Computed values

According to HSE06+D3(BJ), triclinic GeHg₃O₄ (P1) has an enthalpy of formation of -0.78 eV/atom. According to GAM, tetragonal FeRh₂Sn (I4/mmm) has a magnetic moment of 1.01 μB per atom. In the lab, it shows a saturation moment per atom of 0.925 μB (tetragonally distorted Heusler, 4.2 K). At the DFT-r2SCAN level, tetragonal CuRh₂Zr (P4/mmm) (remark: without LO-TO splitting) shows a highest-frequency Γ mode without LO–TO splitting of 220 cm⁻¹. According to vdW-DF2, BaAg2AlS4 (I222) has an electronic density of states near the Fermi level (within about 0.2 eV) of 0.432 states/eV per atom. At the DFT-r2SCAN level, RuAl2 (Fddd) (+0.5% biaxial strain in the (100) plane) shows a volume of 13.8 Å^3/atom. At the MACE-MPA-0 (machine-learned potential) level, orthorhombic Ag₃Mo₂Rh₃ (Amm2) shows a lowest optical-branch frequency at the BZ center (negative for an imaginary mode) of 34.37 cm⁻¹. According to DFT-HSE06, Zn2SiGePAs3 (P1) has a volume of 21.5 Å^3/atom. At the DFT-PBEsol level, monoclinic AuIn₂ (C2/c) shows a volume of 21.7 Å^3/atom. When AuIn2 (Fm-3m) is measured, the volume is 22.91 Å³/atom (diffraction). According to DFT-r2SCAN, tetragonal AlSb₂Tl (I4̄2d) (remark: without LO-TO splitting) has a highest-frequency Γ mode without LO–TO splitting of 306 cm⁻¹. At the DFT-HSE06 level, Fe2Co3Sn (P-3m1) shows a calculated VBM–CBM gap of 0.00 eV. At the DFT-HSE06 level, monoclinic GaLiSTe (Cc) shows a calculated VBM–CBM gap of 3.03 eV. According to OFR2, CuGaSiSe4 (I-4) has a conduction-band effective mass of 0.21 m₀. According to PET-OMat-S+D3(BJ) (machine-learned potential), hexagonal CsLa₂O₄Rb (P6̄m2) has a B_0 of 67 GPa. At the DFT-HSE06 level, Ca2PtNi3 (R-3m) shows a volume of 16.1 Å^3/atom. At the DFT-PBEsol level, tetragonal CoNi₄Pd₃ (P4/mmm) shows a lowest optical-branch frequency at the BZ center (negative for an imaginary mode) of 75.26 cm⁻¹. According to DFT-PBEsol, orthorhombic Nb₄Ni (Fmmm) (external pressure of 12 GPa) (remark: without LO-TO splitting) has a highest-frequency Γ mode without LO–TO splitting of 279 cm⁻¹. According to TM, cubic Ga₂OSc₆ (Fm3̄m) (remark: doubtful: it includes the strain energy of another functional's geometry) has an enthalpy of formation of -1.01 eV/atom. According to BEEF-vdW, MgRuCuSn (F-43m) has a volume of 16.3 Å^3/atom. At the PBEsol+D3(BJ) level, tetragonal Bi₂Cu₂O₂SSe (P4mm) shows a single-crystal elastic constant C13 of 80.35 GPa, a single-crystal elastic constant C33 of 119.7 GPa, a single-crystal elastic constant C44 of 48.73 GPa and a polycrystalline Poisson's ratio ν (Hill average) of 0.314. According to OFR2, cubic NbW₄Zr (F4̄3m) has an electronic density of states near the Fermi level (within about 0.2 eV) of 0.482 states/eV per atom. According to DFT-PBEsol, monoclinic Cl₄HgIn₂Pb (C2/m) has a harmonic mean of the directional hole effective masses of 0.528 m₀, a shear modulus (VRH average) of 8.16 GPa, a polycrystalline Young's modulus (Hill) of 21.62 GPa, a polycrystalline Poisson's ratio ν (Hill average) of 0.325 and a speed of sound (longitudinal, polycrystalline) of 2.347 km s⁻¹. At the HSEsol level, tetragonal InTi₂Zn (P4/mmm) shows a single-crystal elastic constant C13 of 99.85 GPa, a single-crystal elastic constant C33 of 165.6 GPa, a single-crystal elastic constant C44 of 107.7 GPa, a polycrystalline Poisson's ratio ν (Hill average) of 0.277, a speed of sound (longitudinal, polycrystalline) of 5.429 km s⁻¹ and an aggregate shear-wave velocity V_S of 3.015 km s⁻¹. At the PBEsol+D3 level, tetragonal AlGaN₂ (P4/nmm) (external pressure of 10 GPa) shows a calculated lowest direct bandgap of 2.455 eV. At the HISS level, laitakarite (Bi₄Se₃) shows a calculated VBM–CBM gap of 0.00 eV. At the DFT-r2SCAN level, cubic AuInLiSc (F4̄3m) shows a conduction-band effective mass of 0.69 m₀. According to AM05, orthorhombic Cd₂HgSn₂Te₅ (Imm2) (remark: doubtful: it includes the strain energy of another functional's geometry) has an enthalpy of formation of -0.22 eV/atom. At the DFT-PBEsol level, orthorhombic LaSn₂Y (Amm2) shows a polycrystalline Poisson's ratio ν (Hill average) of 0.283, a speed of sound (longitudinal, polycrystalline) of 4.082 km s⁻¹, an aggregate shear-wave velocity V_S of 2.246 km s⁻¹ and an elastic Debye temperature θ_D of 243.0 K. According to DFT (LDA), InGaAl2Sb4 (P-42m) has an enthalpy of formation of -0.13 eV/atom. At the DFT-HSE06 level, K2CaCl4 (C2/m) (+2% biaxial strain in the (010) plane, other dimensions held) shows a calculated lowest direct bandgap of 6.362 eV. According to PET-OMat-S (machine-learned potential), KLa2NbO6 (C2/m) (+3% biaxial strain in the (010) plane) has a volume of 16.9 Å^3/atom. At the DFT-PBEsol level, tetragonal CaGe₂PtSi (I4mm) shows a single-crystal elastic constant C33 of 147.9 GPa, a single-crystal elastic constant C44 of 38.70 GPa, a polarization-averaged intraband plasma energy of 4.981 eV, an unscreened plasma energy in the basal plane of 5.205 eV, a c-axis Drude plasma frequency of 4.500 eV and a product of resistivity and electron mean free path, averaged over directions of 16.12 10⁻¹⁶ Ω m². According to Stillinger-Weber (force field), HgZn4STe4 (R3m) (+1% uniaxial strain along [1-100]) has an energy relative to the unstrained structure of 0.480 meV per atom and a uniaxial normal stress (compression negative) of 0.551 GPa.